Computed values

According to GGA-PBEsol, hexagonal FeCrB4 [P-6m2] has an E_form of -0.31 eV per atom. At the PET-MAD-S 1.6 (machine-learned potential) level, cubic Ag3NaI4 [P-43m] shows an E_form of -0.69 eV per atom. According to GGA-PBE, tetragonal Ni3Co3Fe2 [P-4m2] has an E_form of -0.05 eV per atom. According to GGA-PBEsol, wurtzite CdS [P63mc] has a B0 of 62 GPa. Experiment gives CdS (P63mc) a bulk modulus of 62 GPa (wurtzite, 298 K). According to PBE0@PBE, rhombohedral AlInSb2 [R3m] (under uniaxial strain of -2% in the [0001] direction) has a calculated electronic band gap of 1.43 eV. According to MACE-MPA-0 (machine-learned potential), rhombohedral BiNbLi2O6 [R3] has a V/N of 12.4 Å3/atom. At the r²SCAN level, Sc2MoN2O2 [P-6m2] (at 2.5 GPa) shows a calculated electronic band gap of 0.00 eV. According to rVV10, fcc nickel has an elastic constant C12 of 153.3 GPa, an elastic constant C44 of 123.6 GPa, a maximum atom-resolved spin moment of 0.674 μB, a Poisson's ratio from the Hill-averaged bulk and shear moduli of 0.296, a longitudinal acoustic velocity (polycrystalline average) of 5.943 km/s and a S-wave velocity of the polycrystalline material of 3.199 km/s. Experimentally, it has a C12 of 147 GPa (fcc, single crystal), a C44 of 124.2 GPa (single crystal, 300 K), an ordered moment of 0.62 μB (for Ni, neutron scattering), a Poisson's ratio of 0.31 (fcc, 298 K), a longitudinal speed of sound of 5.63 km/s (293 K, isotropic solid) and a transverse speed of sound of 3 km/s (polycrystal, 295 K).